{"formula": "As₂Se₂S", "case": "2D sheet", "xc": "HSE06@PBE", "calculated E_gap [eV]": 2.3}
{"formula": "SnSiTe", "sg": "P4/nmm", "case": "2D sheet, 2 ML", "xc": "LDA (VWN)", "calculated E_gap [eV]": 0.0}
{"formula": "ordered Sc₀.₅In₀.₂₅Al₀.₂₅N", "sg": "Pmmm", "xc": "PBEsol0", "calculated E_gap [eV]": 2.6}
{"formula": "PtPdSi2", "sg": "Pmn21", "case": "(010) surface, 16.6 Å film", "xc": "DFT-LDA", "calculated E_gap [eV]": 0.0}
{"formula": "Janus SnSSe", "sg": "P3m1", "xc": "HSE06@PBE", "calculated E_gap [eV]": 1.4, "observed": "SnSSe (alloy, P-3m1): band gap 1.59 eV (nanostructure, diffuse reflectance)"}
{"formula": "beta-Sn", "sg": "I41/amd", "case": "(001) surface, 12.9 Å film", "xc": "DFT (PBE)", "calculated E_gap [eV]": 0.0, "observed": "bulk Sn (I41/amd): band gap 0 eV (a metal, no gap)"}
{"formula": "ordered Hf₀.₅Zr₀.₅S₂", "sg": "P2/m", "case": "2D sheet, 1-layer slab", "xc": "HSEsol", "calculated E_gap [eV]": 1.8}
{"formula": "beta-YDS", "sg": "C2/m", "xc": "MS2", "calculated E_gap [eV]": 5.2}
{"formula": "Se (selenium)", "sg": "C2", "xc": "r2SCAN+D3(BJ)", "calculated E_gap [eV]": 1.1, "observed": "Se (P3121): band gap 1.8 eV (298 K)"}
{"formula": "Ba₂Mn₂OSe₂F₂", "sg": "I4/mmm", "case": "(100) slab, slab thickness = 6.4 Å", "xc": "AM05", "calculated E_gap [eV]": 0.0}
{"formula": "CdO (cadmium(II) oxide)", "case": "2D sheet", "xc": "DFT (PBE)", "calculated E_gap [eV]": 0.0}
{"formula": "clinocervantite (antimony(III,V) oxide)", "xc": "DFT (PBEsol)", "calculated E_gap [eV]": 2.2, "observed": "SbO2 (Pna21): band gap 3.26 eV (powder, UV-vis absorption at room temperature)"}
{"formula": "GeSiO4", "sg": "P2/c", "xc": "RPBE", "calculated E_gap [eV]": 2.9}
{"formula": "GeSb₂Te₄ (GST124)", "sg": "R3m", "xc": "HSE06 hybrid DFT", "calculated E_gap [eV]": 0.4}
{"formula": "InS", "sg": "P-6m2", "case": "sheet, 4 layers", "xc": "r2SCAN+D3(BJ)", "calculated E_gap [eV]": 1.5, "observed": "bulk InS (orthorhombic, Pnnm): band gap 2.07 eV (4.2 K)"}
{"formula": "Pb₄GeSeTe₄", "sg": "R3m", "case": "(112̄0) slab, slab thickness = 6.6 Å", "xc": "DFT (PBEsol)", "calculated E_gap [eV]": 0.5}